{"compound": "B20 MnSi", "method": "revTPSS", "volume per atom [Å3/atom]": 11.1, "experiment": "volume = 11.84 Å³/atom (diffraction)"}
{"compound": "InAl3Sb3As", "space_group": "No. 156", "method": "r2SCAN meta-GGA", "volume per atom [Å3/atom]": 29.1}
{"compound": "C4Cl3CoO4Ge", "space_group": "No. 146", "method": "SevenNet-l3i5+D3(BJ) (machine-learned potential)", "volume per atom [Å3/atom]": 18.9}
{"compound": "Ga5Al3N8", "space_group": "No. 160", "method": "r2SCAN meta-GGA", "direction-averaged hole mass mh (harmonic mean) [mₑ]": 0.615}
{"compound": "Ga6PSb5", "space_group": "No. 47", "method": "WC", "remark": "doubtful: it includes the strain energy of another functional's geometry", "enthalpy of formation [eV/atom]": 0.13}
{"compound": "TiW2Mn", "space_group": "No. 129", "method": "LAK", "average DOS within approximately ±0.2 eV of the Fermi level [states/eV per atom]": 0.512}
{"compound": "Ti4SnSb", "space_group": "No. 187", "method": "DFT (PBEsol)", "volume per atom [Å3/atom]": 17.6}
{"compound": "Sn2TiTe6", "space_group": "No. 12", "method": "HSE06+D3(BJ)", "computed energy band gap [eV]": 0.00}
{"compound": "CuBaOH", "space_group": "No. 129", "method": "MACE-MPA-0 (machine-learned potential)", "enthalpy of formation [eV/atom]": -1.16}
{"compound": "FePt2Mn", "space_group": "Pmmm", "method": "HSE06 hybrid DFT", "remark": "not the ground state; doubtful: it relaxed to a cell whose proportions differ from the given one's by over 8%; without LO-TO splitting", "highest-frequency Γ mode without LO–TO splitting [1/cm]": 264}
{"compound": "parkerite-type Pd3Bi2Se2", "method": "vdW-DF", "volume per atom [Å3/atom]": 24.2}
{"compound": "FePdN2", "space_group": "No. 122", "method": "DFT (PBEsol)", "volume per atom [Å3/atom]": 10.8}